Q: What does GGA-PBEsol give for PdSeS (#14)?
A: The volume is 19.5 Å³/atom.

Task: estimate the GGA-PBEsol result for an ultrathin sheet of Pb₂Sn₂I₃Br₅ (remark: doubtful: the cells may differ in a second way, such as a distortion that only some of them made, so their differences needn't come from the stated change).
Answer: electron affinity (EA) 4.14 eV

Task: estimate the GGA-PBE result for a neutral C vacancy in ScTaInC (#187) (supercell of 32 atoms).
Answer: electronic DOS in a window of about ±0.4 eV centered on the Fermi energy 0.451 states/eV per atom

Task: estimate the revPBE result for a (112̄0)-oriented surface of ordered GaP₀.₅As₀.₅ (#156) (d_slab = 5.9 Å).
Answer: ionization potential 5.38 eV

Task: estimate the GGA-PBEsol result for YInAl₁₀N₁₂ (#2).
Answer: orientationally averaged effective hole mass (harmonic average) 0.592 m0

Task: estimate the SevenNet-0 (machine-learned potential) result for Mg₈As₄Br₃Cl (#166) (remark: doubtful: the cell and its end members may not have kept one structure).
Answer: formation energy referenced to the R3̄m phases of Mg₂AsBr and Mg₂AsCl 1.122 meV/atom

Task: estimate the r²SCAN result for Sc₂AlB₅N₈ (#8).
Answer: ΔH_f -1.14 eV atom⁻¹

Task: estimate the MS2 result for MgHg₂N₂ (#164).
Answer: electronic DOS in a window of about ±0.4 eV centered on the Fermi energy 0.333 states/eV per atom

Task: estimate the GGA-PBE result for the (0001) surface of beta-Ge3N4 (P63/m) (7.7 Å film).
Answer: ionization potential 5.88 eV

Task: estimate the GGA-PBEsol result for a (110)-oriented surface of B2 AlPd (d_slab = 8.6 Å).
Answer: nearest-neighbor distance averaged over all atoms 2.573 Å, vertical distance between the film's topmost and bottommost nuclei 6.511 Å and minimum distance between any two atoms 2.519 Å

Q: What does r²SCAN give for neutral interstitial N in LiNO₃ (lithium nitrate) (#167) (supercell of 30 atoms)?
A: The total spin moment per cell is 1 μB and the largest atomic spin magnetic moment is 0.193 μB.

Q: What does r²SCAN give for a (110)-oriented surface of cubic aluminium nitride (#216) (d_slab = 18.5 Å)?
A: The calculated smallest direct gap is 3.534 eV.
In the lab, AlN (F-43m) shows a smallest direct gap of 5.93 eV (film, spectroscopic ellipsometry).

Q: What does r²SCAN give for a neutral N vacancy (next to 1 Al and 3 Ga) in GaAl₂N₃ (#156) (24-atom supercell, elemental reference states) (remark: doubtful: it includes the strain energy of another functional's geometry)?
A: The E_form is 4.28 eV.

Q: What does optB88-vdW give for Sn₄Ge₄Te₉S₃ (#1) (remark: doubtful: it includes the strain energy of another functional's geometry)?
A: The formation energy referenced to the P21/c phases of SnGeS₃ and SnGeTe₃ is 14.18 meV/atom.

Task: estimate the SevenNet-0 (machine-learned potential) result for ordered AgI₀.₂₅Br₀.₇₅ (#221).
Answer: ΔH_f -0.39 eV atom⁻¹

Q: What does SCAN give for a neutral Al-on-Zn antisite in zinc aluminate spinel (#227) (28-atom supercell, elemental reference states) (remark: doubtful: it includes the strain energy of another functional's geometry)?
A: The E_form is -0.04 eV.